At the PBEsol level, ordered In₀.₅Ga₀.₅P (P3m1) shows a volume of 22.7 Å³ per atom.
According to vdW-DF-cx, β-MoGe2 (I4/mmm) (+3% uniaxial strain along [100]) has a volume of 15.4 Å³ per atom. When unstrained MoGe2 (Pnma) is measured, the volume is 15.65 Å³/atom (diffraction).
At the BEEF-vdW level, Ni12MgSi3 (P4/mmm) shows a volume of 11.2 Å³ per atom.
According to r2SCAN+D3(BJ), Sb4As2TeS3 (Cm) (+0.8% uniaxial strain along [010]) has a volume of 26.1 Å³ per atom.
At the r2SCAN level, ordered Hf₀.₇₅Zr₀.₂₅Sb₀.₅As₀.₅ (P3̄m1) ((101̄0) plane strained biaxially by +1.5%) shows a volume of 22.1 Å³ per atom.
According to PET-OMAD-S (machine-learned potential), ordered KTa₀.₅Nb₀.₅O₃ (Cm) (remark: doubtful) has a volume of 12.7 Å³ per atom.
According to PBEsol, NpGa₃ (Pm3̄m) has a volume of 18.3 Å³ per atom.
At the PBEsol level, CsK₂RhO₂ (I4/mmm) shows a volume of 23.0 Å³ per atom.
According to HSE06+D3, C₄H₈I₄Sn (P4̄2₁c) ((110) plane strained biaxially by +1%) has a volume of 19.9 Å³ per atom. Measurements on unstrained C4H8I4Sn (P-421c) find a volume of 19.25 Å³/atom (298 K, diffraction).
According to OFR2, AgCu₇ (Fm3̄m) has a volume of 12.1 Å³ per atom.
At the r2SCAN level, Mg₄HgPbSe₄Te₂ (Cm) ((010) plane strained biaxially by +1.5%) shows a volume of 31.0 Å³ per atom.
At the MS-B86bl level, Sr2PtZn3Ga4 (P-4m2) shows a volume of 20.4 Å³ per atom.
According to PBEsol, HfTi2N3 (C2/m) (-1% biaxial strain in the (010) plane) has a volume of 9.9 Å³ per atom.
According to PBEsol, NiIr₃Ga₄ (Im3̄m) has a volume of 13.5 Å³ per atom.
According to r2SCAN, ordered Mg₀.₂₅Hg₀.₅Zn₀.₂₅Te (P3m1) has a volume of 33.3 Å³ per atom.
According to PBEsol, Cs₂ThCl₆ (Fm3̄m) has a volume of 34.0 Å³ per atom. Measurements on Cs2ThCl6 (P-3m1) find a volume of 33.68 Å³/atom (diffraction).